Computed values

orthorhombic AlRuGa [Cmcm, no. 63] was studied in hybrid DFT (HSE06), where its mean atomic volume equals 13.7 Å³ per atom.

Within DFT (r2SCAN), tetragonal NbNi2Si3 [P-4m2, no. 115] (at the lattice parameters of VNi2Si3) (remark: without LO-TO splitting) is found to have an ω_max(Γ) of 424 cm^-1.

orthorhombic MgGeN2 [Pna21, no. 33] was studied in DFT (r2SCAN), where its minimum optical phonon frequency ω_min at the Γ point (imaginary modes negative) equals 167.3 cm^-1, its orientationally averaged electronic relative permittivity εr,∞ equals 4.641 and its mean long-wavelength refractive index equals 2.154.

In experiments on FeC2N2S2 (C2/m), the ordered moment is 4.95 μB (for Fe, 10 K, neutron powder diffraction). Within r2SCAN+rVV10+SOC, monoclinic FeC2N2S2 [C2/m, no. 12] (remark: not the ground state) is found to have a maximum site-projected spin moment of 3.526 Bohr magnetons and a maximum absolute local orbital moment of 0.026 Bohr magnetons.